Computed values

Formula & Space group & System & Functional & Calculated band-gap energy [eV] & experiment \\
\hline
rhombohedral Sb$_4$Te$_3$ & R$\bar{3}$m & (11$\bar{2}$0) facet, 6.5 Å film & BEEF-vdW & 0.00 & - \\
orthorhombic LaPd$_2$Rh$_2$Hg & Imm2 & - & DFT (PBEsol) & 0.00 & - \\
monoclinic AlGa$_3$Te$_{10}$ & Cm & - & GW (G0W0 from r2SCAN) & 1.38 & - \\
HfZr$_2$Rh$_3$ & - & (001)-cut slab, about 15 Å thick (on the ordered crystal's own axes), with Ir for the outermost Rh & HSE06 hybrid DFT & 0.00 & - \\
orthorhombic BiMnO$_3$ & - & (001) facet, 5.4 Å film & PBEsol+DMFT & 1.36 & bulk BiMnO3 (monoclinic distorted perovskite, C2/c): band gap 0.9 eV (powder, soft X-ray emission and absorption) \\
CoSn$_2$ & - & (100)-cut slab, about 13 Å thick, with Zr for the outermost Sn & HSE06 hybrid DFT & 0.00 & - \\
orthorhombic In$_3$Al$_2$N$_2$P$_3$ & Imm2 & (100) facet, 5.6 Å film & HSE06 hybrid DFT & 1.07 & - \\
hexagonal Pt$_3$Sn & P6$_3$/mmc & (10$\bar{1}$0) facet, 9.8 Å film & r2SCAN meta-GGA & 0.00 & - \\
HfSe3 & P21/m & sheet, 3 layers & HSE06+D3 & 1.05 & bulk HfSe3 (ZrSe3 type, P21/m): optical gap 1.02 eV (diffuse reflectance spectroscopy) \\
orthorhombic In$_2$SeS & Pmn2$_1$ & (110) facet, 7.6 Å film & HSE06 hybrid DFT & 1.45 & - \\
tetragonal Mo$_4$Cr$_5$ & I4/mmm & (110) facet, 12.6 Å film & HSE06 hybrid DFT & 0.00 & - \\
Ta2Nb & I4/mmm & (100) surface, 11.5 Å film & HISS+SOC & 0.00 & - \\
HfNb2IrO8 & Cmmm & - & DFT (PBEsol) & 0.00 & - \\
monoclinic Hf$_2$TiS$_4$Se$_2$ & C2/m & - & HSE06+D3 & 1.02 & - \\
tetragonal TaNbIn & I4mm & (100) facet, 6.9 Å film & HSE06 hybrid DFT & 0.00 & - \\
trigonal SrCaAu$_2$Zn$_2$ & P$\bar{3}$m1 & (11$\bar{2}$0) facet, 9.0 Å film & HSE06 hybrid DFT & 0.00 & - \\